CsCl-type TiAu, 7.5 GPa by LDA -> electronic density of states near the Fermi level (within about 0.2 eV) 1.603 states/eV per atom, mean Fermi velocity ⟨v_F⟩ 2.912 10⁵ m/s, maximum site-projected spin moment 0.000 μB [expt.: TiAu (orthorhombic Pmma) at ambient pressure: ordered moment 0.15 μB (for Ti, neutron diffraction)]
HfGeN2O (Cc, #9) by LDA -> calculated electronic band gap 3.36 eV
Ca3SbBrCl2 (P4/mmm, #123) by BLYP -> calculated electronic band gap 1.84 eV
Al6N5As (R3), -0.5% biaxial strain in the (0001) plane by rSCAN -> effective mass of electrons 0.27 m₀
GaSH (P1) by r2SCAN+D3(BJ) -> formation energy per atom -0.54 eV/atom
zirconium titanate (ZrTiO4) (P-421m, #113) by evGW0@r2SCAN -> calculated minimum direct band gap 4.436 eV [expt.: ZrTiO4 (alloy, Pbcn): band gap 3.65 eV (diffuse reflectance at room temperature)]
Pb2HgZn2Se5 (R3m, #160) by HSE06 -> calculated electronic band gap 0.53 eV
RbMgSb (P4/nmm, #129) by HSE06 -> elastic stiffness constant C33 29.51 GPa, elastic stiffness constant C44 10.54 GPa, polycrystalline Poisson's ratio ν (Hill average) 0.231, longitudinal wave velocity of the polycrystalline aggregate 3.295 km s⁻¹, polycrystalline transverse sound velocity 1.948 km s⁻¹, elastic Debye temperature θ_D 198.0 K
Y6ScInN8 (P2/m, #10), uniaxial strain ε = -0.8% along [100] by r2SCAN -> maximum first-shell Sc–neighbour separation r_max 2.340 Å, average transverse strain 0.180 %
C12Br8N4S2 (C2/m, #12) by r2SCAN+D3(BJ) -> electronic density of states near the Fermi level (within about 0.4 eV) 0.244 states/eV per atom
MgCd2Hg2Te5 (I-4m2, #119), uniaxial strain ε = +1% along [001] by HSE06 -> calculated electronic band gap 0.98 eV
TaPd3 (Pmmn, #59) by HSE06 -> atomic volume 15.1 Å³/atom [expt.: TaPd3 (I4/mmm): volume 15.01 Å³/atom (diffraction)]
TaNbW6 (P4/mmm) by r2SCAN -> formation energy per atom -0.08 eV/atom
CsZnCdBO3Cl2 (R3, #146), 0.5 GPa by PBEsol0 -> calculated minimum direct band gap 6.069 eV
Nb5Ir7 (Pmm2, #25), +3.6% (001) biaxial strain by MS-PBEl -> electronic density of states near the Fermi level (within about 0.4 eV) 0.771 states/eV per atom
HfMnRhNi (P-42m, #111) by PBEsol -> atomic volume 14.4 Å³/atom
TaW3Se8 (P-6m2, #187) by r2SCAN+D3(BJ) -> atomic volume 20.9 Å³/atom
NbOBr2 (C2/m) by HSE06+D3 -> atomic volume 23.2 Å³/atom
trimanganese carbide (Mn3C) (Pnma, #62) by PBEsol -> electronic density of states near the Fermi level (within about 0.4 eV) 1.127 states/eV per atom
SnSc2Se2Te2 (C2, #5), C2-ordered by r2SCAN -> crystal density 5.181 g cm⁻³, mean NN distance 2.754 Å, cell length a 8.371 Å, lattice parameter b 11.62 Å, cell length c 8.193 Å, β angle of the conventional unit cell 90.76 deg
Ag2HgGeSOTe2 (P1, #1), +1% (001) biaxial strain by r2SCAN (remark: doubtful: it relaxed to a cell whose proportions differ from the given one's by over 8%) -> calculated electronic band gap 0.10 eV
ZnGeSi2N4 (I-4) by LDA -> calculated electronic band gap 0.00 eV
rutile MgF2 (P42/mnm), +1% biaxial strain in the (110) plane by DD-r2SCANH -> calculated minimum direct band gap 13.53 eV [expt.: unstrained MgF2 (P42/mnm): band gap 12.4 eV (reflectance)]
Rb2TeBr2Cl2I2 (C2/m, #12), uniaxial strain ε = -3% along [010] by GLLB-SC -> calculated electronic band gap 3.09 eV
NbPt3 (Pm-3m), +1.5% uniaxial strain along [001] by PBEsol -> atomic volume 15.5 Å³/atom [expt.: unstrained NbPt3 (P21/m): volume 15.35 Å³/atom (diffraction)]
C6H12Te2 (P-1) by HSEsol -> calculated minimum direct band gap 1.814 eV
C4H5BrAtN3 (P-1, #2) by rev-vdW-DF2 (remark: doubtful) -> effective mass of electrons 5.52 m₀
MgHg2S3 (Cc, #9) by MACE-MPA-0 (machine-learned potential) -> atomic volume 25.7 Å³/atom
PbGeSeO6 (P312, #149), uniaxial strain ε = -1.5% along [0001] by MACE-MPA-0 (machine-learned potential) -> energy difference ΔE with respect to the unstrained lattice 1.002 meV/atom, σ_uniaxial (tensile > 0) -1.602 GPa
GdY3Ti4O12 (Pm, #6) by r2SCAN (remark: not the ground state) -> magnetic moment 0.55 Bohr magnetons per atom
ScMo2AlIn3 (Cmmm), Cmmm order with 25% unlike pairs by HSE06 -> electronic density of states near the Fermi level (within about 0.4 eV) 0.416 states/eV per atom
BaPbRhGe2 (I4mm, #107) by PBEsol -> formation energy per atom -0.51 eV/atom